First-principles data

formula & symmetry & case & measured & functional & V/N [Å^3/atom] \\
\hline
B6Ga2Ni21 & Fm-3m & - & - & r²SCAN & 10 \\
Zn2SiTe4 & I-4 & - & - & HSE & 30 \\
CuInOS & C2/m & - & - & r²SCAN & 18 \\
F40Ga7RuSn8 & P-1 & - & - & r²SCAN & 14 \\
N31NiSi16 & R3 & - & - & r²SCAN & 8 \\
Lu7Nb8AlC16 & P-1 & no spin & - & r²SCAN & 12 \\
La3BiS6 & P21/m & - & - & r²SCAN & 25 \\
GeIn2N4Zn & Pmn2_1 & - & - & r²SCAN & 13 \\
Co2Ir & P6_3/mmc & - & - & r²SCAN & 12 \\
Ir16O45(NO3) & R32 & no spin & - & r²SCAN & 11 \\
Fe4RhGa2 & R-3m & - & - & r²SCAN & 13 \\
CuPtS2Sb & Pnma & - & - & r2SCAN+rVV10 & 19 \\
W15RhC16 & Fmm2 & - & - & r²SCAN & 10 \\
2H-niobium(IV) selenide & - & - & volume = 21.44 Å³/atom (diffraction) & r2SCAN+rVV10 & 22 \\
Mg3MoO6 & R-3 & - & - & r2SCAN+rVV10 & 11 \\
Cu3ScSe3 & R-3 & - & - & r²SCAN & 18 \\
NbPdTe2 & P2_1/c & - & - & r2SCAN+rVV10 & 25 \\
PtS2 (platinum disulphide) & P-3m1 & - & volume = 18.26 Å³/atom (diffraction) & HSE06+D3 & 17 \\
AuCa4Cd3 & Pmm2 & - & - & r²SCAN & 29 \\
O56TaTi8V15 & R3 & - & - & r²SCAN & 16 \\
N2TaTi & P4/mmm & - & - & r2SCAN+rVV10 & 10 \\
BaSnF4 (barium tin tetrafluoride) & P4/nmm & - & - & rev-vdW-DF2 & 17 \\
CdGa4P4S & R3m & - & - & r2SCAN+rVV10 & 21 \\
Al2GeTe & I-42d & - & - & r²SCAN & 27 \\